- YNbO4 [Cmmm], at 5 GPa: GGA-PBE mean electron effective mass 0.86 m_e
- W3TeO12 [Pmmm]: GGA-PBE volume 14.0 Å³/atom
- Mo2S3Se, sheet, +1.5% uniaxial strain along a shortest lattice vector, other dimensions held: GGA-PBEsol (remark: doubtful) ionization energy 5.62 eV
- TiGeSi [Fdd2], under uniaxial strain of +0.5% in the [010] direction: MACE-MPA-0 (machine-learned potential) volume 15.1 Å³/atom
- Ge4SSe3 [Pmm2]: rev-vdW-DF2 computed band gap 0.39 eV; vs experimental value: GeS0.25Se0.75 (alloy, Pnma): band gap = 1.27 eV (nanostructure, diffuse reflectance)
- zinc-blende AlP [F-43m], +1% biaxial strain in the (110) plane: GGA-PBEsol computed band gap 1.38 eV; vs experimental value: unstrained AlP (zinc blende, F-43m): band gap = 2.43 eV (298 K)
- Sr2HfPbO6 [Pmm2]: GGA-PBE hole mass (harmonic mean over directions) 1.397 m_e
- AgSn [P3m1]: GGA-PBE (remark: doubtful: it relaxed to a cell whose proportions differ from the given one's by over 8%) density of states within about 0.2 eV of the Fermi level 0.479 states/eV per atom, mean Fermi velocity 7.805 10⁵ m/s